Computed values

[r2SCAN-L] ordered Sn0.5Ge0.4Si0.1 (space group R3m, no. 160): cell volume per atom = 28.9 Å³ per atom
[DFT (PBEsol)] Rh2Ni2Mg3In (space group Fmmm): cell volume per atom = 14.5 Å³ per atom
[vdW-DF3-opt2] Na2AuBr (space group Fm-3m): cell volume per atom = 24.1 Å³ per atom
[DFT-LDA] Rh3Zn (space group P4/mmm): cell volume per atom = 13.1 Å³ per atom
[DFT (PBEsol)] PbSiO4 (space group Cmmm, no. 65): cell volume per atom = 10.8 Å³ per atom
[PET-OMat-S (machine-learned potential)] Sc4C2SbP (space group P-6m2, no. 187): cell volume per atom = 17.0 Å³ per atom
[DFT (PBEsol)] HfMo3C2N2 (space group P3m1, no. 156): cell volume per atom = 10.5 Å³ per atom
[DFT (r2SCAN)] Hf4NiGa intermetallic (space group I422, no. 97): cell volume per atom = 18.7 Å³ per atom
[DFT (r2SCAN)] Cu3AsTe4 (space group I-42m, no. 121), under uniaxial strain of -2% in the [100] direction: cell volume per atom = 26.4 Å³ per atom
[DFT (PBEsol)] SiSn (space group Fmmm): cell volume per atom = 28.2 Å³ per atom
[DFT-LDA] α-cristobalite gallium orthophosphate: cell volume per atom = 13.2 Å³ per atom [measured: volume 13.89 Å³/atom (diffraction)]
[DFT (PBEsol)] ordered Mg0.5Zn0.5S (space group I-42d, no. 122), under uniaxial strain of +1% in the [110] direction: cell volume per atom = 20.9 Å³ per atom
[DFT (r2SCAN)] barium silicide (BaSi2) (space group P4_332, no. 212), (001)-plane biaxial strain: +2.4%: cell volume per atom = 26.3 Å³ per atom [measured: unstrained BaSi2 (P-3m1): volume 25.20 Å³/atom (diffraction)]
[DFT (PBEsol)] yttrium zinc germanide (Y2ZnGe3) (space group P-6m2, no. 187): cell volume per atom = 19.9 Å³ per atom
[DFT (PBEsol)] TiTa3 (space group C2/m): cell volume per atom = 17.3 Å³ per atom
[DFT (PBEsol)] ordered NbAs0.5P0.5 (space group Pc, no. 7): cell volume per atom = 16.3 Å³ per atom
[DFT (r2SCAN)] strontium magnesium hydride (SrMg2H6) (space group P-31m, no. 162), (11-20)-plane biaxial strain: -0.75%: cell volume per atom = 12.9 Å³ per atom
[DFT (r2SCAN)] CoInSn4 intermetallic (space group P4/mmm, no. 123): cell volume per atom = 24.6 Å³ per atom
[DFT (r2SCAN)] VCu2 intermetallic (space group Cmcm, no. 63): cell volume per atom = 12.1 Å³ per atom
[hybrid DFT (HSE06)] AlB2-type yttrium disilicide, under uniaxial strain of -0.8% in the [0001] direction: cell volume per atom = 18.8 Å³ per atom [measured: unstrained YSi2 (P6/mmm): volume 17.53 Å³/atom (diffraction)]
[PBEsol+D3(BJ)] SiO2 (space group Ibam), at 6 GPa: cell volume per atom = 10.6 Å³ per atom [measured: SiO2 (P3221) at ambient pressure: volume 12.56 Å³/atom (diffraction)]
[DFT (r2SCAN)] gold iridium sulfide (AuIrS2) (space group R-3m, no. 166), under uniaxial strain of +1% in the [0001] direction: cell volume per atom = 19.3 Å³ per atom
[PET-OMat-S (machine-learned potential)] vanadium monoboride (VB) (space group Pnma, no. 62): cell volume per atom = 9.1 Å³ per atom [measured: VB (Cmcm): volume 9.16 Å³/atom (295 K, diffraction)]
[MS2] Rh2AgZn3 intermetallic (space group P4/mmm, no. 123): cell volume per atom = 13.8 Å³ per atom
[TM] zinc-blende BP (space group F-43m): cell volume per atom = 11.5 Å³ per atom [measured: volume 11.68 Å³/atom (diffraction)]
[DFT (PBEsol)] ordered Au4Sn0.5Si0.5 (space group P-42m, no. 111): cell volume per atom = 19.1 Å³ per atom
[SevenNet-0 (machine-learned potential)] V4CrMo3 intermetallic (space group Fmmm, no. 69) (remark: doubtful: it relaxed to a cell whose proportions differ from the given one's by over 8%): cell volume per atom = 14.2 Å³ per atom
[DFT (PBEsol)] 4H-zinc(II) sulfide: cell volume per atom = 19.2 Å³ per atom [measured: volume 19.81 Å³/atom (4-layer polytype, diffraction)]
[r2SCAN+rVV10] Ti2PtS4Se2 (space group P3m1, no. 156): cell volume per atom = 20.3 Å³ per atom
[DFT (r2SCAN)] IrCu intermetallic (space group P4mm, no. 99): cell volume per atom = 13.0 Å³ per atom
[DFT (PBEsol)] titanium tantalum germanide (Ti3TaGe2) (space group P2/m, no. 10): cell volume per atom = 15.6 Å³ per atom
[DFT-LDA] calcium zirconium selenide (Ca6ZrSe8) (space group Fm-3m, no. 225), at 2 GPa: cell volume per atom = 24.6 Å³ per atom